First-principles data

Zn2GeSe3 (P3m1) by rev-vdW-DF2 => volume per atom 25.7 A^3/atom
W3Mo3B2P2 (Amm2), +1% biaxial strain in the (001) plane by DFT-LDA => volume per atom 12.5 A^3/atom
natisite-type Li2TiSiO5, under biaxial strain of -0.75% in the (001) plane by PET-OMat-S (machine-learned potential) => volume per atom 10.4 A^3/atom
ordered MoS0.75Se0.75Te0.5 (P3m1, no. 156) by PBE+D3(BJ) => volume per atom 19.7 A^3/atom
MoFeP (Pnma, no. 62), uniaxially strained by +1.5% along [001] by DFT (PBEsol) => volume per atom 11.9 A^3/atom
berthierite (FeSb2S4), uniaxially strained by -1.6% along [100] by DFT (PBEsol) (remark: doubtful) => volume per atom 18.8 A^3/atom; vs measured: unstrained FeSb2S4 (Pnma): volume = 21.77 Å³/atom (diffraction)
SrMnSbF (P4/nmm, no. 129) by DFT (r2SCAN) => volume per atom 22.2 A^3/atom
Al4AsP3 (P-43m) by DFT-LDA => volume per atom 20.6 A^3/atom
AlAgSTe (Pmm2, no. 25) by DFT (PBEsol) => volume per atom 23.6 A^3/atom
CdZnC4N4S4 (I-4), +2.4% biaxial strain in the (001) plane by DFT (PBEsol) => volume per atom 20.4 A^3/atom
hexagonal close-packed Ni, under biaxial strain of -1.5% in the (0001) plane by DFT (PBEsol) => volume per atom 10.2 A^3/atom; vs measured: unstrained Ni (Fm-3m): volume = 10.94 Å³/atom (293 K, diffraction)
Mg2CdSn2S5 (I4/mmm, no. 139) by DFT (PBE) => volume per atom 21.6 A^3/atom